Computed values

1. LiFeP2O7 (P21), -1.5% biaxial strain in the (001) plane: DFT-PBEsol volume 11.6 Å³/atom; vs expt.: unstrained LiFeP2O7 (P21): volume = 11.60 Å³/atom (diffraction)
2. AuCrO₂ (C2/m, No. 12): DFT-PBEsol hole mass (harmonic mean over directions) 0.722 m_e, largest spin moment on one atom 2.260 μB
3. ZnSiN₂ (R3m, No. 160), on the lattice of ZnGeN2: DFT-PBEsol lowest optical phonon at the zone centre (negative if imaginary) 168.9 cm⁻¹
4. cubic ZrO2 (Fm-3m): DFT-r2SCAN lowest optical phonon at the zone centre (negative if imaginary) 243.1 cm⁻¹, mean electronic relative permittivity 5.322, long-wavelength refractive index (mean over directions) 2.307, birefringence (extraordinary less ordinary index) 0.000; vs expt.: electronic permittivity = 4.8 (cubic), refractive index = 2.17 (cubic); ZrO2 (baddeleyite, P21/c): size of the birefringence = 0.07 (single crystal, at 589 nm)
5. CrTi2HfN4 (Pmmm), +2% biaxial strain in the (001) plane: DFT-PBEsol volume 9.9 Å³/atom
6. Ge2SSe, sheet: revTPSS (remark: doubtful) mean electron effective mass 0.30 m_e
7. InAlN₂ (P3m1, No. 156): DFT-PBEsol volume 12.9 Å³/atom
8. In₂GaAl₃N₆ (Cm, No. 8), -1.2% biaxial strain in the (001) plane: DFT-PBE mean electron effective mass 0.20 m_e